Simulation summary

DFT (r2SCAN) gives WBC (P-6m2, No. 187) a cell volume per atom of 9 A^3/atom. SevenNet-l3i5 (machine-learned potential) gives InN (P63/mmc) a Hill-averaged shear modulus GH of 37.24 GPa, a Young's modulus E in the Hill approximation of 104.3 GPa, an E − EWZ of 367.6 meV per atom and a Poisson's ratio (Voigt–Reuss–Hill average) of 0.400. MACE-MPA-0 (machine-learned potential) gives TaNbW2 (P2/m, No. 10) (uniaxial [010] strain of +3%, laterally clamped) an elastic strain energy of 17.77 meV per atom and a uniaxial stress (tension positive) of 10.78 GPa. rev-vdW-DF2 predicts that Ti2PtPdSi4 (Pm, No. 6) (uniaxial strain ∥ [010]: -2%) has a density of electronic states g(E) within roughly 0.2 eV on either side of the Fermi level of 0.416 states/eV per atom. MEAM (force field) gives AlN (F-43m, No. 216) (under biaxial strain of -1% in the (111) plane) an elastic strain energy of 2.539 meV per atom and a mean in-plane stress σ∥ (positive = tensile) of -3.972 GPa. hybrid DFT (HSE06) predicts that Mg3P2 (Pn-3m, No. 224) has a calculated bandgap of 1.8 eV. Experimentally, Mg3P2 (Ia-3) has a band gap of 1.6 eV (approximate value). PET-OMat-S+D3(BJ) (machine-learned potential) gives Ga2SeS (P63mc) a formation energy of -0.6 eV per atom. DFT (PBE) predicts that Zr6Co16Ga6Al (Fm-3m, No. 225) has a largest on-site spin moment of 0.460 Bohr magnetons. DFT (LDA) gives Cd4TeS3 (P-43m, No. 215) (uniaxial strain ∥ [111]: +2.4%) a lowest q = 0 optical phonon frequency ν_opt (minus sign if imaginary) of 45.59 cm^-1. DFT (PBE) gives CsKRuF6 (F-43m) a magnetization M of 0.2 μB per atom. MS2 predicts that cubic BN has a cell volume per atom of 6 A^3/atom. In the lab, it shows a volume of 5.91 Å³/atom (diffraction). HSE06@PBE gives Cd2SnSiO6 (R3) (-3.6% biaxial strain in the (10-10) plane, other dimensions held) a calculated bandgap of 3.7 eV. PBE+D3(BJ) gives cinnabar-type HgO (under biaxial strain of +1.5% in the (0001) plane) a strain component in the direction normal to (0001) of -1.044 %. PET-OMat-S (machine-learned potential) gives Ni2ZnSi (Fm-3m, No. 225) a cell volume per atom of 11 A^3/atom. DFT (LDA) predicts that CdPb3Cu2O6 (P4mm) (on the lattice of CdSn3Cu2O6) has a calculated bandgap of 0.0 eV. PET-MAD-S 1.6+D3(BJ) (machine-learned potential) gives GaAl2F9 (P4/mmm, No. 123) a cell volume per atom of 12 A^3/atom. DFT (PBEsol) gives TiHf2C2N (P3m1, No. 156) a length of lattice vector a of 3.172 angstrom, a lattice parameter c of 7.741 angstrom, a ρ_calc of 10.90 g/cm³ and an average nearest-neighbour interatomic distance of 2.218 angstrom. PBE+U gives CsFeMo2O8 (P-3m1, No. 164) a cell volume per atom of 20 A^3/atom. DFT (PBEsol) gives TaNbO5 (P2/m, No. 10) (under biaxial strain of +1.5% in the (001) plane) a calculated smallest direct gap of 2.451 eV. DFT (PBEsol) gives La3FeAl2O9 (P4/mmm, No. 123) (uniaxial strain ∥ [001]: +1%) a density of electronic states g(E) within roughly 0.4 eV on either side of the Fermi level of 0.181 states/eV per atom, a spin polarization around the Fermi energy of -54.87 %, a largest on-site spin moment of 2.222 Bohr magnetons, an elastic strain energy of 0.901 meV per atom and a uniaxial stress (tension positive) of 2.843 GPa. DFT (LDA) predicts that SbNbS4 (P-6m2, No. 187) (under biaxial strain of +2% in the (0001) plane) (remark: without LO-TO splitting) has a maximum zone-center phonon frequency (no LO-TO splitting) of 365 cm^-1. SCAN gives GeSSe (P2/m, No. 10) a calculated bandgap of 0.0 eV. DFT (LDA) predicts that In2SbCl (P-6m2, No. 187) has a density of electronic states g(E) within roughly 0.2 eV on either side of the Fermi level of 0.299 states/eV per atom. r²SCAN+rVV10 predicts that BiSbS3 (R3m, No. 160) has a formation energy of -0.4 eV per atom. PBE+D3 gives Se (P3_121, No. 152) a calculated smallest direct gap of 0.660 eV. Experiment gives Se (P3121) a smallest direct gap of 1.95 eV (at an unstated temperature). DFT (PBEsol) gives SiGe (Iba2) a cell volume per atom of 19 A^3/atom. DFT (PBE) predicts that NiCuAl2 (P4/mmm, No. 123) (-4.5% biaxial strain in (110), no Poisson relaxation) (remark: without LO-TO splitting) has a maximum zone-center phonon frequency (no LO-TO splitting) of 402 cm^-1. DFT (r2SCAN) gives Cd3SSe2 (R3, No. 146) (under biaxial strain of +1% in the (0001) plane) a cell volume per atom of 28 A^3/atom. DFT (PBE) predicts that Na3Li2Cl5 (C2/m) (remark: doubtful) has an orientationally averaged effective hole mass (harmonic average) of 1.450 m_0. PET-OMat-S (machine-learned potential) gives Ge2BiSbS5 (Cm, No. 8) (uniaxial strain ∥ [001]: -1%) a cell volume per atom of 25 A^3/atom. optB88-vdW gives rhombohedral double perovskite Ba2BiTaO6 (uniaxial strain ∥ [0001]: +2%) a calculated bandgap of 2.7 eV. In experiments on Ba2BiTaO6 (R-3), the band gap is 3.2 eV (film, 40 nm, optical absorption). DFT (r2SCAN) predicts that TiCoNi2Al2 (Amm2, No. 38) (remark: doubtful: it includes the strain energy of another functional's geometry) has a formation energy of -0.4 eV per atom.